Simulation summary

Crystal	Symmetry	Case	Functional	Remark	Result	observed
triclinic VHgAg<sub>3</sub>O<sub>4</sub>	P1	carriers: holes	HSE06 hybrid DFT	-	HSE06 hole effective mass along the lightest direction 0.44 m₀; largest eigenvalue of the HSE06 hole effective mass tensor 1.42 m₀; assured hole DOS mass m<sub>dh</sub> calculated with the HSE06 hybrid functional 0.97 m₀; valence-band N<sub>v</sub>*K* at the HSE06 level 1.5; assured valence-band Fermi surface complexity factor N<sub>v</sub>*K* from HSE06 1.5; minimum vertical separation between the two highest valence bands near the VBM (HSE06) 0.87 eV	-
monoclinic NaGeVO<sub>5</sub>	P2<sub>1</sub>/c	-	r2SCAN+rVV10	-	mean refractive index change per unit pressure 9.55 10⁻³ per GPa; maximum stress-optic coefficient 7.75 per TPa; largest longitudinal-mode acousto-optic figure of merit 21.43 10⁻¹⁵ s³/kg; maximum Brillouin figure of merit n⁷p²/(ρv) 454 10⁻⁹ m² s/kg	-
monoclinic Nb<sub>4</sub>YbSr<sub>2</sub>O<sub>8</sub>Te	P2<sub>1</sub>/m	temperature: 300	r2SCAN meta-GGA	-	lattice thermal conductivity along [001] at room temperature obtained by solving the BTE with r2SCAN force constants 1.91 W m-1 K-1	-
monoclinic WTiO<sub>4</sub>	C2/m	-	r2SCAN+rVV10	-	heat of formation -2.74 eV/atom	-
perovskite-type YRh3B	Pm-3m	-	r2SCAN+rVV10	-	heat of formation -0.82 eV/atom	-
hexagonal In<sub>2</sub>SrAsP	P6<sub>3</sub>mc	-	r2SCAN+rVV10	-	shear modulus G 36 GPa; modulus of elasticity in tension 88 GPa	-
cubic AuRb	Fm-3m	carriers: holes	a model fitted to full electron-phonon transport (PBEsol, on bands fitted to HSE06's, with spin-orbit coupling)	not converged	p-type PF_max (averaged over directions, model fitted to full electron-phonon matrix elements) 9.3 μW/(cm K²)	-
3R-CuLaO<sub>2</sub>	-	-	r2SCAN+U	-	incompressibility 107 GPa	bulk modulus = 154 GPa (delafossite, powder, 298 K, 3rd-order Birch-Murnaghan fit, high-pressure XRD)
cubic Cd<sub>7</sub>SiAs<sub>6</sub> (1 1 1)	P2<sub>1</sub>3	-	r2SCAN+rVV10	-	surface energy σ 0.60 J/m2	-
double perovskite MoNiBa<sub>2</sub>O<sub>6</sub>	-	-	r2SCAN+U	-	volumetric mass density 6.64 g/cm³; energy relative to competing phases -23 meV atom⁻¹	-
tetragonal VTaTi<sub>2</sub>C<sub>4</sub>	I-4m2	spin-orbit: if heavy	the bands' velocities (r2SCAN, with PBEsol's spin-orbit correction)	-	plasma frequency (r2SCAN, with any SOC correction) 4.84 eV	-
hexagonal AlLiSi<sub>7</sub>As<sub>2</sub>	P6<sub>3</sub>mc	temperature: 300	Boltzmann equation in the hybrid HSE06	k-mesh untested	orientationally averaged κ<sub>ph</sub> at room temperature from the BTE with HSE06 force constants 27.30 W m-1 K-1; phonon thermal conductivity κ<sub>ph</sub> at room temperature in the direction of poorest heat conduction, calculated with HSE06 5.34 W m-1 K-1; maximum-to-minimum directional phonon thermal conductivity ratio at room temperature from HSE06 7.2	-
tetragonal SnZnN<sub>2</sub>	I-42d	temperature: 300	Boltzmann equation in PET-MAD, on a structure that the potential relaxed and DFT didn't	-	ratio of coherences' conductivity κ<sub>C</sub> to total lattice thermal conductivity at room temperature (Boltzmann equation, machine-learned force field) 0.76 %; fractional four-phonon scattering rate Γ<sub>4</sub>/Γ<sub>tot</sub> of heat-carrying phonons at room temperature from the Boltzmann transport equation (BTE) using an ML interatomic potential 5.4 %; phonon MFP at 50% of cumulative κ<sub>L</sub> at room temperature from the Boltzmann transport equation with an MLIP 189.4 nm; lattice thermal conductivity κ<sub>a</sub> at room temperature (Boltzmann transport, ML potential) 45.84 W m-1 K-1; bb component of the lattice thermal conductivity tensor at room temperature (BTE with MLIP force constants) 45.84 W m-1 K-1; c-axis κ<sub>lat</sub> at room temperature from Boltzmann transport with a machine-learned force field 49.43 W m-1 K-1	-
trigonal LuPr<sub>2</sub>CsI<sub>2</sub>O<sub>12</sub>	P-3	-	r2SCAN0	4f levels left out	computed smallest direct gap 6.24 eV	-
orthorhombic AuBiO<sub>3</sub>	Pbcm	-	DD-RSH-CAM with spin-orbit coupling	-	computed DD-RSH-CAM minimum direct gap minus fundamental gap 0.41 eV	-
ScZr2N3	P-3m1	(10-13) surface	DFT (PBEsol)	-	surface energy σ 2.01 J/m2	-
tetragonal Zr<sub>2</sub>La<sub>2</sub>O<sub>5</sub>S<sub>2</sub>	I4/mmm	-	r2SCAN meta-GGA	-	heat of formation -3.41 eV/atom	-
Mo6IrSi	Pm-3	(312) surface	DFT (PBEsol)	-	work function 4.31 eV	-
tetragonal HgBiBa<sub>2</sub>O<sub>6</sub>	I4/m	-	r2SCAN meta-GGA	-	volume 15.8 A^3/atom	-
Hg3Re8Se16	P-1	-	r2SCAN+rVV10	-	magnetization M 0.00 μ_B/atom	-
tetragonal GaAgSi<sub>2</sub>P<sub>4</sub>	I-4	temperature: 300, grain: 50, mass of: Si, mass: 72.6	Boltzmann equation in r2SCAN, with Si's mass set to 72.6	-	share of κ<sub>lat</sub> due to interband phonon tunnelling at room temperature (r2SCAN, Boltzmann equation, mass substitution on one element) 0.37 %; r2SCAN BTE 4ph share of heat-carrying phonon scattering at room temperature with mass substitution on one element 9.5 %; phonon mean free path at 50% cumulative lattice thermal conductivity at room temperature (BTE, r2SCAN, one element's mass changed) 350.1 nm; κ<sub>L</sub> along a at room temperature (BTE, r2SCAN, one element's mass modified) 20.79 W m-1 K-1; phonon thermal conductivity along the b axis at room temperature from r²SCAN Boltzmann transport calculations with the mass of one atomic species modified 20.79 W m-1 K-1; c-axis lattice thermal conductivity at room temperature from the Boltzmann transport equation in r2SCAN with the atomic mass of one element altered 19.29 W m-1 K-1	-
triclinic TaTi<sub>2</sub>Sc<sub>7</sub>N<sub>10</sub>	P-1	-	r2SCAN meta-GGA	-	width of the transparency window above the lowest plasmon 0.00 eV; width of the energy window where the principal components of Re ε differ in sign 0.00 eV; CIE 1976 a,b chroma 24; lightness index L* 42; CIE a* 19; b* color value (+ yellow, − blue) -15	-
trigonal Ga<sub>4</sub>Sb<sub>3</sub>Se<sub>4</sub>	P312	-	r2SCAN+rVV10	-	volume 29.4 A^3/atom	-
rhombohedral Fe<sub>4</sub>V<sub>2</sub>GeSi	R-3m	-	r2SCAN meta-GGA	-	shear modulus G 117 GPa; modulus of elasticity in tension 291 GPa	-
cubic AuBa<sub>2</sub>P	Fm-3m	temperature: 600, bands: hse06, carriers: holes, doping: 19	AMSET without the carriers' screening of phonons (r2SCAN's bands fitted to HSE06's, with spin-orbit coupling)	-	AMSET thermopower at 600 K for 10¹⁹ cm⁻³ hole doping 455 uV/K; maximum p-type power factor at 600 K from AMSET 79.8 μW/(cm K²); doping-optimised p-type AMSET power factor along the most favourable axis at 600 K 79.8 μW/(cm K²); p-type power factor anisotropy at 600 K (AMSET, best-axis peak over worst-axis value at the same doping) 1.0; maximum p-type thermoelectric figure of merit at 600 K (assumed κ<sub>L</sub>) 1.37	-
rhombohedral YAl<sub>3</sub>B<sub>3</sub>O<sub>12</sub>H<sub>3</sub>	R3	-	HSE06 with spin-orbit coupling	-	minimum direct gap minus fundamental gap from HSE06 with spin-orbit coupling 0.09 eV; HSE06 band gap reduction due to spin-orbit coupling 0.00 eV	-
Tm3Mg11	Immm	(100) surface	r2SCAN meta-GGA	-	surface energy σ 0.88 J/m2	-
BaAgCuSiSe4	Cc	-	r2SCAN meta-GGA	-	incompressibility 43 GPa	-
tetragonal ordered In<sub>0.4</sub>Al<sub>0.6</sub>Sb	I-4m2	-	HSE06 hybrid DFT	-	computed smallest direct gap 1.43 eV; computed band gap with SOC 1.19 eV	-
cubic IrRhHf<sub>2</sub>	Fm-3m	-	r2SCAN meta-GGA	-	heat of formation -0.96 eV/atom	-
trigonal AlSb<sub>3</sub> (10-12)	P3m1	-	r2SCAN+rVV10	may be polar	surface energy σ 0.49 J/m2	-
hexagonal ZnS	-	-	r2SCAN meta-GGA	-	volume 19.6 A^3/atom	volume = 19.81 Å³/atom (diffraction)